Within DFT-HSE06, cubic rhodium antimonide (RhSb) in P2_13, #198 is found to have a computed band gap of 0.00 eV.

hexagonal LaAgSn intermetallic in P6_3mc, #186 was studied in PET-MAD-S 1.6 (machine-learned potential) (remark: without LO-TO splitting), where its top zone-centre optical mode equals 142 cm-1.

Sr3AgPd2Zn3Ga3 in Cm was studied in DFT-PBEsol (remark: doubtful: it relaxed to a cell whose proportions differ from the given one's by over 8%), where its computed band gap equals 0.00 eV.

monoclinic Ge3O4 in P2_1/c, #14 (+0.75% [001] uniaxial strain) was studied in r²SCAN+rVV10 (remark: without LO-TO splitting), where its top zone-centre optical mode equals 792 cm-1.

cubic tungsten aluminum silicide (W6AlSi) in Pm-3, #200 was studied in DFT (LDA), where its mean atomic volume equals 14.7 A^3/atom.

hexagonal iridium germanide (IrGe2) in P6/mmm, #191 was studied in LAK, where its D(E) averaged from about 0.2 eV below to about 0.2 eV above EF equals 0.834 states/eV per atom and its energy per atom referenced to the Fm-3m structure equals 976.8 meV atom⁻¹.

Within r²SCAN+SOC, Ti2MoAu in P4/mmm is found to have a computed band gap of 0.00 eV.

monoclinic silver strontium lanthanum selenide (AgSr2LaSe4) in P2/m, #10 was studied in DFT-PBEsol (remark: without LO-TO splitting), where its top zone-centre optical mode equals 176 cm-1.

Within DFT-PBEsol, monoclinic Ag2MnSiS3Se in Cm, #8 is found to have a compression modulus of 65 GPa.

Within DFT-PBEsol, tetragonal Ti3W2Al intermetallic in P4/mmm, #123 is found to have a room-temperature resistivity of 25.9 μΩ-cm.

monoclinic indium aluminum nitride (In3AlN4) in Cm, #8 (at the lattice parameters of Ga3AlN4) was studied in DFT-HSE06, where its computed minimum direct energy gap equals 0.705 eV.

cubic BAs (shear strain of +5.4% between the [110] and [001] directions) was studied in GFN1-xTB (tight binding), where its strain energy equals 18.28 meV atom⁻¹ and its τ_shear equals 8.300 GPa.

tetragonal Ba4SbAs in P4/mmm, #123 was studied in AM05, where its mean atomic volume equals 40.4 A^3/atom.

Within GFN1-xTB (tight binding), monoclinic AlB3N4 in Pm, #6 (-1.5% [001] uniaxial strain) is found to have a mean atomic volume of 8.0 A^3/atom.

tetragonal MgMnCo4Au2N2 in I4/mmm, #139 was studied in DFT-r2SCAN, where its ρ_calc equals 10.33 g/cm^3, its mean nearest-neighbour distance equals 2.090 Å, its unit cell dimension a equals 5.375 Å, its unit-cell edge length c equals 8.201 Å and its mean bond length between the Co site and its 2 nearest neighbours equals 1.903 Å.

Within optB86b-vdW, A15 Mo3Si (at the lattice parameters of Ti3Si) is found to have a computed band gap of 0.00 eV. In the lab, unstrained Mo3Si (Pm-3n) shows a band gap of 0 eV (a metal, no gap).